crystal  symmetry  system  method  remark  result  measured
Pb4S2SeTe  Pm  -  rev-vdW-DF2  -  electron effective mass 0.38 m_e  -
Co9Rh2Ir  P-62m, No. 189  +2.25% biaxial strain in the (0001) plane, other dimensions held  DFT-PBEsol  -  spin polarisation near the Fermi level -35.08 %; largest spin moment on one atom 1.821 μB  -
wurtzite GaN  P6_3mc, No. 186  -1.5% biaxial strain in the (11-20) plane  GW (G₀W₀@PBE)  -  theoretical smallest direct gap 3.187 eV  unstrained GaN (wurtzite, P63mc): band gap = 3.4 eV (optical)
ordered In0.5Al1.5O3  R-3, No. 148  -  DFT-PBEsol  -  shear modulus (Hill average) 95.81 GPa; Young's modulus (Hill average) 242.3 GPa; elastic constant C11 372.2 GPa; elastic constant C12 104.0 GPa; elastic constant C13 75.47 GPa  -
ScInO3  P6_3/mmc, No. 194  on the lattice of InAlO3  r2SCAN+rVV10  doubtful  hole mass (harmonic mean over directions) 1.161 m_e  -
WC-type NbN  -  +0.75% biaxial strain in the (0001) plane  DFT-PBEsol  -  lowest optical phonon at the zone centre (negative if imaginary) 515.5 cm⁻¹  -
ordered Mg0.375Cd0.625Te  Amm2, No. 38  Amm2 order with 38% unlike pairs  DFT-PBE  -  energy relative to the Amm2 order with 54% unlike pairs -0.370 meV/atom  -
InN  F-43m  -1.6% biaxial strain in the (001) plane  DFT-PBE  -  volume 16.1 Å³/atom  unstrained InN (P63mc): volume = 15.39 Å³/atom (diffraction)